Simulation summary

Formula & Space group & Case & Theory & Remark & Result & measured \\
\hline
Mg2PtSi & P6_3/mmc & - & DFT-PBEsol & - & E_f -0.6 eV atom⁻¹ & - \\
rock-salt SrTe & Fm-3m & (110) surface, 4.7 Å film & PW91 & - & computed lowest direct bandgap 2.291 eV & bulk SrTe (Fm-3m): smallest direct gap 3.6 eV (optical spectroscopy) \\
In2SeS & R3m & two-dimensional structure, 4 layers & DFT (LDA) & - & computed lowest direct bandgap 0.667 eV & - \\
PdNiGe & Pmn21 & - & DFT-PBEsol & - & a 3.918 Å; cell length b 5.414 Å; c-axis lattice parameter 7.439 Å; calculated density 10.01 g/cm3; mean nearest-neighbor separation 2.419 Å; minimum interatomic distance 2.385 Å & PdNiGe (PbFCl type, P4/nmm): density 9.74 g/cm³ (X-ray density, X-ray diffraction) \\
TiSi(1 0 0) surface & Cmmm & 5.4 Å film & DFT (LDA) & doubtful: it includes the strain energy of another functional's geometry & surface formation energy 2.0 J m-2 & - \\
BaSr2Co3O6 & C2 & - & DFT (LDA) & - & largest single-site spin moment (m_max) 2.135 μ_B; mixing energy relative to BaCoO2 and SrCoO2 in the P3121 structure 0.667 meV/atom & - \\
Bi3SbS3Te3 & - & neutral vacancy on the S sublattice (next to 4 Bi and 2 Sb) in a sheet, 20-atom cell & DFT-r2SCAN & doubtful & VBM depth below vacuum 5.2 eV & - \\
InGaAl2P4(0 1 0) surface & Cm & 9.9 Å film & DFT-PBEsol & - & computed lowest direct bandgap 1.316 eV & - \\
SiO2 & P2_13 & neutral vacancy on the O sublattice (site 2 of 2), 24-atom cell, Si-rich & r2SCAN+rVV10 & doubtful: it includes the strain energy of another functional's geometry & formation enthalpy 1.1 eV & - \\
Sn3S2Te4 & - & two-dimensional structure & DFT-PBEsol & - & mean nearest-neighbor separation 2.743 Å; vertical height h between the lowest and highest atoms 3.665 Å; a 6.733 Å; mean bond length at the Te site for 3-fold coordination 2.928 Å & - \\
TiPdGe & P-62m & - & DFT-PBEsol & doubtful: it includes the strain energy of another functional's geometry & E_f -0.7 eV atom⁻¹ & - \\
In2GaSe3 & - & sheet & DFT (LDA) & - & VBM depth below vacuum 5.9 eV & - \\
CaCdF4(1 0 0) surface & Pmmn & 7.8 Å film & DFT-PBE & - & mean nearest-neighbor separation 2.304 Å; extent of the slab's atomic coordinates along the surface normal 5.891 Å; minimum interatomic distance 2.253 Å & - \\
Y2ScAlN4 & R3m & - & MACE-MPA-0 (machine-learned potential) & without LO-TO splitting & top zone-centre optical mode 619 cm-1 & - \\
PbSnSSe & R3m & (11-20) surface, 6.4 Å film & HSE06@PBE & - & computed energy gap 0.8 eV & - \\
VNbO4 & I4_1md & neutral Nb on the vanadium site, 36-atom cell & DFT-r2SCAN & - & DOS within ~0.4 eV of E_F 0.255 states/eV per atom; DOS spin polarization near E_F 81.38 %; cell spin magnetic moment 12 μ_B; largest single-site spin moment (m_max) 1.700 μ_B & - \\